Computed values

## monoclinic Ti3Al7 (No. 12), -3.6% isotropic strain within the (001) plane
r²SCAN results
volume per atom: 14.9 Å³/atom

## orthorhombic Ba2ZrSTe2Se (No. 71)
PET-MAD-S 1.6 (machine-learned potential) results
volume per atom: 32.9 Å³/atom

## NbF5 (P4/n)
r2SCAN+D3(BJ) results
volume per atom: 13.2 Å³/atom
observed: NbF5 (C2/m): volume 14.72 Å³/atom (diffraction)

## cubic zirconium monotelluride (No. 216)
PET-OMat-S (machine-learned potential) results
volume per atom: 34.4 Å³/atom
observed: ZrTe (P-6m2): volume 23.63 Å³/atom (diffraction)

## orthorhombic Cu2CdGeS2Te2 (No. 40)
r²SCAN results
volume per atom: 24.0 Å³/atom

## triclinic AgCd2AlSe4 (No. 1)
r²SCAN results
volume per atom: 26.8 Å³/atom

## rhombohedral Ga3Al5P7As (No. 160), -0.75% isotropic strain within the (0001) plane
MACE-MPA-0 (machine-learned potential) results
volume per atom: 20.9 Å³/atom

## half-Heusler YNiBi (F-43m), -1% biaxial strain in the (001) plane
PET-OMat-S+D3(BJ) (machine-learned potential) results
volume per atom: 21.5 Å³/atom